Computed values

With HSE06, we obtain for InSeBr (space group R3m) a computed E$_{g}$^dir of 2.70 eV, a density ρ of 4.68 g cm⁻³ and a formation energy ΔE$_{cp}$ relative to the most competing phases of 28 meV per atom. In experiments on InSeBr (CdCl2 type, R-3m), the density is 5.11 g/cm³ (experimental density, not X-ray).

Calculations on Hg$_{2}$GeO$_{4}$ (space group Fddd) with r²SCAN+rVV10 yield a computed E$_{g}$^dir of 1.48 eV.

Calculations on W$_{3}$O$_{6}$(BO$_{3}$)$_{2}$ (space group P31m) with HSE06 yield a computed E$_{g}$^dir of 3.70 eV.

With HSE06, we obtain for AgBiSeS (space group Cmc2$_{1}$) a computed E$_{g}$^dir of 1.96 eV.

Calculations on HgMoO$_{4}$ (mercuric molybdate) (space group Pmn2$_{1}$) with r²SCAN+D4 yield a computed E$_{g}$^dir of 3.70 eV.

With HSE06, we obtain for Zn$_{3}$V$_{2}$O$_{8}$ (trizinc divanadate) (space group Cmce) a computed E$_{g}$^dir of 4.40 eV. Experimentally, it has a band gap of 2.96 eV (powder, UV-vis absorption edge with integrating sphere).

With HSE06, we obtain for CsNbN2 (space group I-42d) a computed E$_{g}$^dir of 2.76 eV.

Calculations on Ac$_{2}$FePdO$_{6}$ (space group C2/m) with HSE06 yield a computed E$_{g}$^dir of 1.58 eV.

With HSE06, we obtain for BaMn$_{2}$BiSb (space group Cmcm) a computed E$_{g}$^dir of 0.92 eV.

Calculations on ZnZrS$_{2}$Cl$_{2}$ (space group P$\bar{3}$m1) with HSE06 yield a computed E$_{g}$^dir of 2.59 eV.

Calculations on HgPtS2 (space group P21/c) with r²SCAN+rVV10 yield a computed E$_{g}$^dir of 1.65 eV.

Calculations on Rb2SnAs2 (space group Ibam) with HSE06 yield a computed E$_{g}$^dir of 1.87 eV.

With HSE06, we obtain for CsBiOSe (space group P4/nmm) a computed E$_{g}$^dir of 1.37 eV and a density ρ of 5.65 g cm⁻³.

Calculations on Mg4Se3S (space group R3m) with HSE06 yield a computed E$_{g}$^dir of 3.69 eV.

With HSE06, we obtain for PSCl (space group Ama2) a computed E$_{g}$^dir of 3.59 eV.

With HSE06, we obtain for Pb$_{2}$(BO$_{3}$)F (space group P6$_{3}$/m) a computed E$_{g}$^dir of 4.44 eV and a computed band gap in the presence of spin-orbit coupling of 4.22 eV.